Calculations on hexagonal In2Ga (P-62m) with SevenNet-l3i5 (machine-learned potential) yield an atomic volume of 25 Å3/atom.
Calculations on trigonal ZrHf2S4Se2 (P3m1) with PBE+D3(BJ) yield an atomic volume of 23 Å3/atom.
With r²SCAN, we obtain for InAl2Sb3 (P3m1) an atomic volume of 31 Å3/atom.
Calculations on tetragonal CdBrI (P-4m2) with PBE+D3(BJ) (remark: doubtful) yield an atomic volume of 37 Å3/atom.
With PBEsol, we obtain for orthorhombic Pb3ZrTi2O9 (Pmm2) (+0.75% [100] uniaxial strain) an atomic volume of 13 Å3/atom.
Calculations on WMo3S8 (P-6m2) (-1% biaxial strain in the (0001) plane) with PBE+D3(BJ) yield an atomic volume of 17 Å3/atom.
With PBEsol, we obtain for Tl2BiSbTe4 (C2/m) an atomic volume of 33 Å3/atom.
Calculations on tetragonal CaAl2PbO6 (P4/mmm) (pressure: 1.5 GPa) with PET-OMat-S (machine-learned potential) yield an atomic volume of 11 Å3/atom.
With PBE, we obtain for orthorhombic SmV6In2Ga4 (Immm) an atomic volume of 17 Å3/atom.
Calculations on trigonal TaSiC2 (P3m1) with PBEsol yield an atomic volume of 12 Å3/atom.
With r²SCAN, we obtain for cubic ordered Ga0.5Al0.5Ni (Fm-3m) an atomic volume of 12 Å3/atom.
With PBEsol+U, we obtain for hexagonal LuZn3PAs2 (P-6m2) (+0.5% [0001] uniaxial strain) an atomic volume of 24 Å3/atom.
With SevenNet-l3i5 (machine-learned potential), we obtain for trigonal Ga3AlIn2N6 (P31m) an atomic volume of 13 Å3/atom.
Calculations on monoclinic LaAu3SiAl (P2/m) (-1.5% [100] uniaxial strain) with PET-MAD-S 1.6 (machine-learned potential) yield an atomic volume of 19 Å3/atom.
With PET-OMat-S (machine-learned potential), we obtain for La2CoO4 (I4/mmm) an atomic volume of 14 Å3/atom. As measured, La2CoO4 (Cmce) has a volume of 13.50 Å³/atom (diffraction).
With PET-OMat-S (machine-learned potential), we obtain for ZrSiO4 (P-4m2) (at 5 GPa) an atomic volume of 10 Å3/atom. In the lab, ZrSiO4 (I41/amd) at ambient pressure shows a volume of 10.91 Å³/atom (diffraction).
With PBEsol, we obtain for orthorhombic MgZnSnO4 (Imma) an atomic volume of 11 Å3/atom.
Calculations on monoclinic Nb2TiRe (P2/m) with PBE yield an atomic volume of 17 Å3/atom.
With CHGNet 0.3.0 (machine-learned potential), we obtain for cubic BaNbO3 (+1.5% [110] uniaxial strain) an atomic volume of 14 Å3/atom. In the lab, unstrained BaNbO3 (Pm-3m) shows a volume of 13.18 Å³/atom (diffraction).
With PBEsol, we obtain for C15 NaPt2 (pressure: 2.5 GPa) an atomic volume of 17 Å3/atom. Experiment gives NaPt2 (Fd-3m) at ambient pressure a volume of 17.45 Å³/atom (diffraction).
With CHGNet 0.3.0 (machine-learned potential), we obtain for orthorhombic CaCuOS (Pmmm) (pressure: 3 GPa) an atomic volume of 16 Å3/atom.
With PET-MAD-S 1.6 (machine-learned potential), we obtain for trigonal NbW2 (P-3m1) an atomic volume of 17 Å3/atom.
Calculations on monoclinic In4Al4NP7 (Cm) with SevenNet-0 (machine-learned potential) yield an atomic volume of 22 Å3/atom.
With PET-MAD-S 1.6 (machine-learned potential), we obtain for rhombohedral Li2SbVO6 (R-3) an atomic volume of 10 Å3/atom.